HSE06 gives InB3P2Sb2 in #115 a volume per atom of 17.9 Å³ per atom. PBEsol predicts that B2PAs in #122 has a volume per atom of 12.5 Å³ per atom. PET-OMAD-S (machine-learned potential) gives YRuIr in #74 ((001) biaxial strain, ε = -1.5%) a volume per atom of 17.1 Å³ per atom. MACE-MPA-0 (machine-learned potential) predicts that TiMo2Pt2Al3 in #99 has a volume per atom of 15.0 Å³ per atom. PET-OMat-S (machine-learned potential) predicts that AuSbTe in C2/c has a volume per atom of 27.5 Å³ per atom. PET-MAD-S 1.6 (machine-learned potential) predicts that MgBeCd4Se2Te4 in C2 has a volume per atom of 30.2 Å³ per atom. r2SCAN predicts that Rb3SeF in #221 has a volume per atom of 31.1 Å³ per atom. r2SCAN gives SnPbGe3Si3 in Pm (-1.6% biaxial strain in the (001) plane) a volume per atom of 24.5 Å³ per atom. MS2 gives calcium magnesium oxide in #129 a volume per atom of 12.7 Å³ per atom. PBEsol predicts that PbGe4SiN8 in R3m has a volume per atom of 10.5 Å³ per atom. SevenNet-l3i5 (machine-learned potential) gives TaIrGe in #216 a volume per atom of 18.2 Å³ per atom. PBEsol predicts that Li2AcAlSe3S in #8 has a volume per atom of 22.4 Å³ per atom. r2SCAN gives Al2B6N5P3 in P3m1 a volume per atom of 9.3 Å³ per atom. r2SCAN+D4 gives MgCdSeTe in #9 a volume per atom of 30.5 Å³ per atom. PBEsol gives Ag2PbSe2O8 in R-3m a volume per atom of 13.7 Å³ per atom. SG4 predicts that Rh2Cu3 in #166 ((0001) biaxial strain, ε = +1%) has a volume per atom of 12.6 Å³ per atom. HSE06 predicts that V2MnRu2Ir in #139 (remark: not the ground state) has a volume per atom of 13.8 Å³ per atom. r2SCAN gives SrP4 in #14 a volume per atom of 25.4 Å³ per atom. Experiment gives CdO (Fm-3m) a volume of 12.95 Å³/atom (diffraction). PET-OMAD-S (machine-learned potential) gives rock-salt cadmium oxide a volume per atom of 13.0 Å³ per atom. optB88-vdW gives BeHg3Te4 in P-43m a volume per atom of 32.6 Å³ per atom. MACE-MPA-0 (machine-learned potential) gives LaNbSe4 in #15 a volume per atom of 27.2 Å³ per atom. HISS predicts that Cu6Zn2N in #225 has a volume per atom of 12.0 Å³ per atom. r2SCAN predicts that Ba2Lu2O5 in #123 (at 12 GPa) has a volume per atom of 15.6 Å³ per atom. MACE-MPA-0 (machine-learned potential) gives BaSr5O6 in #189 a volume per atom of 18.2 Å³ per atom. r2SCAN+D3(BJ) predicts that Sc2YAl2N5 in R3m has a volume per atom of 10.6 Å³ per atom. Measurements on unstrained BaO2 (I4/mmm) find a volume of 16.52 Å³/atom (diffraction). r2SCAN+D4 predicts that tetragonal BaO2 in I4/mmm (+1.5% uniaxial strain along [110]) has a volume per atom of 16.6 Å³ per atom. PBEsol gives Mg2Si3 in Pnnm a volume per atom of 18.9 Å³ per atom. WC gives Y3GeTe2 in #164 a volume per atom of 27.3 Å³ per atom. Experimentally, unstrained BaAgP (P63/mmc) has a volume of 25.76 Å³/atom (diffraction). PET-MAD-S 1.6 (machine-learned potential) predicts that BaAgP in #187 (uniaxially strained by -1.5% along [0001]) has a volume per atom of 26.0 Å³ per atom. SevenNet-l3i5 (machine-learned potential) predicts that Fe3PdB2 in Fmm2 has a volume per atom of 9.8 Å³ per atom. HSE06 predicts that Ti2CuAl3 in R-3m (+2.25% biaxial strain in the (11-20) plane) has a volume per atom of 15.7 Å³ per atom. optB86b-vdW predicts that VMnAl2 in #216 (uniaxially strained by -2% along [110]) has a volume per atom of 12.7 Å³ per atom.